Pb$_2$ZrTiO$_6$ (lead zirconate titanate 50/50) [P4mm], Al$_{Pb}$, 1 in 6 by PBEsol => substitutional energy -0.78 eV
NiPtPdAu [Cm] by PW91 (remark: doubtful: it includes the strain energy of another functional's geometry) => heat of formation 0.07 eV atom⁻¹
RhPt [P4/mmm], (110) surface, 3.8 Å film by LDA (remark: doubtful: it includes the strain energy of another functional's geometry) => surface energy σ 2.70 J/m^2
MgCdZn$_2$O$_4$ [Amm2], (010) surface, 11.8 Å film by LDA => electron work function 5.78 eV
VSe$_2$ (vanadium(IV) selenide) [P$\bar{3}$m1], ultrathin sheet, 1 layer by PBE => DOS within ~0.2 eV of E$_F$ 0.584 states/eV per atom, spin polarisation near the Fermi level -15.97 %, largest local spin magnetic moment μ$_{spin}$ 0.485 Bohr magnetons
WMoTe4 [Pmmn] by rev-vdW-DF2 (remark: doubtful) => CBM effective mass 0.47 mₑ
MnS (manganese monosulfide) [Fm$\bar{3}$m] by PBEsol (remark: not the ground state) => volume per atom 15.2 A^3/atom [measured: volume 17.82 Å³/atom (diffraction)]
ordered GaSe$_{0.5}$S$_{0.5}$ [P3m1], ultrathin sheet, 4 layers by PBE+D3(BJ) => hole effective mass m$_h$* harmonically averaged over directions 2.579 mₑ
Zn$_2$Al$_3$ [Immm] by PBEsol => DOS within ~0.2 eV of E$_F$ 0.361 states/eV per atom
MgFeB$_4$ [P6/mmm], (11$\bar{2}$0) surface, 6.0 Å film by PBE => nearest-neighbor distance averaged over all atoms 1.904 Å, extent of the slab's atomic coordinates along the surface normal 4.515 Å, closest atom–atom distance 1.658 Å
ordered Ta$_{0.5}$Nb$_{0.5}$ [P2$_1$/m], (100) surface, 5.6 Å film by vdW-DF-C09 => DOS within ~0.2 eV of E$_F$ 1.239 states/eV per atom
PdNiGe$_2$ [Pmn2$_1$], Ni$_{i}^{0}$, 32-atom cell by r²SCAN => DOS within ~0.4 eV of E$_F$ 0.290 states/eV per atom
B$_3$Al$_2$As$_5$ [C2], (100) surface, 16.5 Å film by PBEsol (remark: doubtful: it includes the strain energy of another functional's geometry) => surface energy σ 1.46 J/m^2
Al$_5$Ga$_3$Te$_4$Se$_4$, ultrathin sheet by GLLB-SC => calculated band-gap energy 2.14 eV
ordered Si$_{0.5}$Sn$_{0.5}$ [P3m1], Sn$_{i}^{0}$, 36-atom cell, Si-rich by r²SCAN (remark: doubtful: it includes the strain energy of another functional's geometry) => E$_{form}$ 2.47 eV
Sr$_3$CrN$_3$ [P6$_3$/m], (0001) surface, 7.9 Å film by PBEsol (remark: doubtful) => electron work function 2.66 eV